natisite-type Li2VSiO5: calculated and measured properties

Lattice constant a. Calculations give 6.424 Å with PBE+U. Measurements give 6.355 Å (293 K, diffraction).

Lattice constant c. Calculations give 4.517 Å with PBE+U. Experiment gives 4.449 Å (293 K, diffraction).

Néel temperature. Calculations give 1.9 K with r2SCAN+U. Experiment gives 2.9 K (7Li NMR) and 2.8 K (roughly, by heat capacity, on a polycrystal).